Calculated properties

AM05 predicts that NaFeH3 (P63/mmc) (moments alternating up-down-up-down) (remark: doubtful) has an energy relative to the parallel start of 138.5 meV per Fe atom.
PBEsol predicts that URu3B2 (P6/mmm) (remark: without LO-TO splitting) has a highest zone-center phonon of 690 cm-1.
PBEsol gives B2 TiAu (pressurized to 2.5 GPa) a theoretical band gap of 0.00 eV.
optB88-vdW predicts that C54 TiGe2 (Fddd) (-3% strain applied along the [010] axis) has a density of states within about 0.2 eV of the Fermi level of 0.368 states/eV per atom.
PET-MAD-S 1.6 (machine-learned potential) gives Pb4HgSe5 (R-3m) a volume of 28.4 Å³/atom.
MACE-MPA-0 (machine-learned potential) predicts that Cs3Ag3As2 (R-3m) has a volume of 34.8 Å³/atom.
r2SCAN gives VGe2 (P6222) a volume of 14.4 Å³/atom.
r²SCAN+D3(BJ) predicts that C7H10O5 (P21) (pressurized to 1.5 GPa) has a volume of 8.0 Å³/atom. Experiment gives C7H10O5 (P21) at ambient pressure a volume of 9.03 Å³/atom (100 K, diffraction).
r2SCAN predicts that Ga2Al5As4Bi3 (R3m) has an elastic constant C44 of 29.25 GPa, a Poisson's ratio (Hill average) of 0.257, a longitudinal speed of sound in a polycrystal of 4.377 km/s, a transverse speed of sound in a polycrystal of 2.504 km/s and an elastic Debye temperature of 277.5 K.
r2SCAN gives Y3Fe2Co6Ni (R-3m) a density of states within about 0.4 eV of the Fermi level of 0.820 states/eV per atom, a spin polarisation near the Fermi level of -51.98 % and a largest spin moment on one atom of 2.779 μB.
r2SCAN gives Nb2MoO8 (Cmm2) a hole mass (harmonic mean over directions) of 2.255 m_e and a median energy of the optical transitions of 5.594 eV.
HSE06 predicts that LiBa2RuO6 (I4/mmm) (same cell size and shape as LiSr2RuO6) has a theoretical band gap of 0.00 eV.
HSE06 gives V2Sn (I4/mmm) (remark: doubtful: it includes the strain energy of another functional's geometry) a formation energy of -0.16 eV/atom.
TM predicts that TiNbGa2As2 (P4mm) has a density of states within about 0.2 eV of the Fermi level of 0.485 states/eV per atom.
HSE06 predicts that ordered Hg0.75Mg0.25S (Amm2) has a longest distance from Hg to its first shell of neighbours of 2.572 Å.
r2SCAN predicts that WMn4Al (F-43m) (remark: doubtful) has a shear modulus (Hill average) of 66.93 GPa, a Young's modulus (Hill average) of 182.6 GPa, an elastic constant C11 of 366.8 GPa, an elastic constant C12 of 152.4 GPa, an elastic constant C44 of 48.37 GPa and a largest spin moment on one atom of 1.526 μB.
mTASK gives C6H4S4 (P21/c) (pressurized to 4.5 GPa) an electron effective mass of 0.91 m_e.
PBEsol predicts that AlInCr2O8 (P-3m1) has a theoretical smallest direct gap of 1.603 eV.
HSE06 predicts that ScCuSe2 (R-3m) has a density of 4.368 g/cm³, a mean distance to the nearest neighbour of 2.376 Å, a lattice constant a of 3.971 Å, a lattice constant c of 22.25 Å and a mean distance from the Se site to its first shell of neighbours of 2.265 Å. When ScCuSe2 (trigonal, P-3) is measured, the density is 5.39 g/cm³ (X-ray).
TASK gives α-PbO2-type SnO2 (+1.2% strain applied along the [001] axis) an onset of strong absorption (10 per μm) of 4.984 eV, a reflectance at 589 nm of 9.322 %, a refractive index at 589 nm of 1.879, an extinction coefficient at 589 nm of 0.000, a refractive index at 193 nm of 2.096 and an extinction coefficient at 193 nm of 0.332. Experiment gives unstrained SnO2 (rutile, P42/mnm) a refractive index of 2 (approximate).
PET-OMat-S+D3(BJ) (machine-learned potential) predicts that NaAcPb2S4 (Fmmm) has a volume of 25.8 Å³/atom.
HISS predicts that TaCo (R-3m) (remark: doubtful: it relaxed to a cell whose proportions differ from the given one's by over 8%) has a theoretical band gap of 0.00 eV.
HSEsol gives Ga5H9 (I4mm) an onset of strong absorption (10 per μm) of 3.792 eV, a reflectance at 589 nm of 12.81 %, a refractive index at 589 nm of 2.115, an extinction coefficient at 589 nm of 0.000, a refractive index at 193 nm of 1.946 and an extinction coefficient at 193 nm of 1.399.
optB86b-vdW gives Ag2IrI6 (R-3) a density of states within about 0.2 eV of the Fermi level of 0.939 states/eV per atom.
rev-vdW-DF2 gives AsCl3 (R-3) (pressurized to 2 GPa) a lowest optical phonon at the zone centre (negative if imaginary) of 76.25 cm⁻¹.
r2SCAN predicts that Ta5Ga3 (I4/mcm) has a lattice constant a of 10.21 Å, a lattice constant c of 5.096 Å, a density of 13.92 g/cm³ and a mean distance to the nearest neighbour of 2.667 Å. Experimentally, Ta5Ga3 (I4/mcm) has a = 10.22, c = 5.112 Å (single crystal, 293 K, single-crystal X-ray diffraction).
HSE06 gives YZr2Ge4 (Immm) a volume of 20.1 Å³/atom.
rev-vdW-DF2 predicts that AlBNP (C2/m) (pressurized to 15 GPa) has an electron effective mass of 0.39 m_e.
revTPSS predicts that Ti2Ag3 (P4/nmm) has a theoretical band gap of 0.00 eV.
r2SCAN gives GaBN2 (P3m1) an electron effective mass of 0.35 m_e.
evGW0@r²SCAN predicts that SrGe2I6 (C2/m) (under biaxial strain of +2% in the (001) plane) has a theoretical band gap of 3.41 eV.
r2SCAN gives Cs2Rb2Au2PAs (Pm) (same cell size and shape as Cs2Rb2Ag2PAs) a hole mass (harmonic mean over directions) of 1.454 m_e.